Simulation summary

Within PBEsol, Fe3CoMn2 (space group P4/mmm) (remark: doubtful) is found to have a V/N of 10 A^3/atom.
Within r2SCAN+D3(BJ), SrBiAsO6 (space group No. 149) (-2.4% equibiaxial strain in (0001)) is found to have a V/N of 14 A^3/atom.
Within GAM, Sc2AlN3 (scandium aluminum nitride) (space group No. 139) (+0.75% strain applied along the [001] axis) is found to have a V/N of 11 A^3/atom.
Within r2SCAN+D3(BJ), Bi3AlSe6 (space group R3m) is found to have a V/N of 27 A^3/atom.
VRh3 intermetallic (space group No. 221) (-1.2% strain applied along the [001] axis) was studied in PET-MAD-S 1.6 (machine-learned potential), where its V/N equals 13 A^3/atom. Experimentally, unstrained VRh3 (Pm-3m) has a volume of 13.66 Å³/atom (diffraction).
Within r2SCAN, Tl2CaF4 (thallium calcium fluoride) (space group No. 139) is found to have a V/N of 19 A^3/atom.
Within PBEsol, Nb4TaTi3Si4 (niobium tantalum titanium silicide) (space group No. 12) is found to have a V/N of 16 A^3/atom.
PF3 (space group Ama2) was studied in SCAN+rVV10 (remark: doubtful: the pseudopotential, basis or grid may have caused an error), where its V/N equals 16 A^3/atom.
La2AlSi (space group Amm2) was studied in r2SCAN, where its V/N equals 28 A^3/atom.
ordered AlP0.8As0.2 (space group No. 119) (-3.6% strain applied along the [100] axis) was studied in MS-B86bl, where its V/N equals 21 A^3/atom.
AgCu4In (space group F-43m) was studied in SevenNet-0 (machine-learned potential), where its V/N equals 14 A^3/atom.
MgSO4 (space group I-4) was studied in r2SCAN, where its V/N equals 17 A^3/atom. When MgSO4 (Pnma) is measured, the volume is 11.39 Å³/atom (300 K, diffraction).
wurtzite SiGe (space group P63mc) (at 3 GPa) was studied in GFN1-xTB (tight binding), where its V/N equals 22 A^3/atom.
Within optPBE-vdW, InGaZnO4 (IGZO) (space group No. 160) (-1% equibiaxial strain in (0001)) is found to have a V/N of 12 A^3/atom.
Within r2SCAN, NbIr5 intermetallic (space group No. 65) is found to have a V/N of 15 A^3/atom.
Within SCAN+rVV10, Ta5Ru3 intermetallic (space group No. 65) is found to have a V/N of 16 A^3/atom.
Within HSE06+D3, CdI2-type SiS2 (space group P-3m1) (-0.5% uniaxial strain along [11-20]) is found to have a V/N of 18 A^3/atom. When unstrained SiS2 (I-42d) is measured, the volume is 21.34 Å³/atom (diffraction).
Ti4RuPd (space group P4/mmm) was studied in MS-PBEl, where its V/N equals 16 A^3/atom.
Ba2Sc2Si2O (space group No. 139) was studied in r2SCAN, where its V/N equals 25 A^3/atom.
Within r2SCAN+D3(BJ), NbW2S4Te2 (space group No. 8) (under an applied pressure of 1.5 GPa) is found to have a V/N of 20 A^3/atom.
GePb2Si2C4Sn (space group No. 1) (+0.5% strain applied along the [001] axis) was studied in PBEsol, where its V/N equals 16 A^3/atom.
Within PBEsol, ScPdZnSn (space group F-43m) is found to have a V/N of 17 A^3/atom.
Ce3AlN (cerium aluminum nitride) (space group No. 221) was studied in HISS (remark: doubtful), where its V/N equals 25 A^3/atom.
Within r2SCAN, Pd7Cd intermetallic (space group No. 225) (-2.4% strain applied along the [110] axis) is found to have a V/N of 15 A^3/atom.
Within r2SCAN+D3(BJ)-ATM, Ba4Pt2ZnCuSb4 (space group No. 44) is found to have a V/N of 30 A^3/atom.
InSe (indium monoselenide) (space group No. 12) (-1.5% strain applied along the [001] axis) was studied in vdW-DF2, where its V/N equals 32 A^3/atom.
Within PET-OMat-S+D3(BJ) (machine-learned potential), Cs2H4AsP (space group Imm2) is found to have a V/N of 22 A^3/atom.
tetragonal BaO2 (space group I4/mmm) was studied in r2SCAN+D3(BJ)-ATM, where its V/N equals 16 A^3/atom. Experiment gives it a volume of 16.52 Å³/atom (diffraction).
CsRbCd2Bi2 intermetallic (space group No. 99) was studied in r2SCAN-L, where its V/N equals 38 A^3/atom.
Within r2SCAN, Sn3Pb3S2Se4 (space group C2) (+0.5% biaxial strain in the (010) plane) is found to have a V/N of 28 A^3/atom.
Zr2CuAs4 (zirconium copper arsenide) (space group No. 115) (-0.75% equibiaxial strain in (001)) was studied in HISS, where its V/N equals 18 A^3/atom.
CdHg5S2Se4 (space group No. 1) (-0.5% equibiaxial strain in (001)) was studied in PET-MAD-S 1.6 (machine-learned potential), where its V/N equals 28 A^3/atom.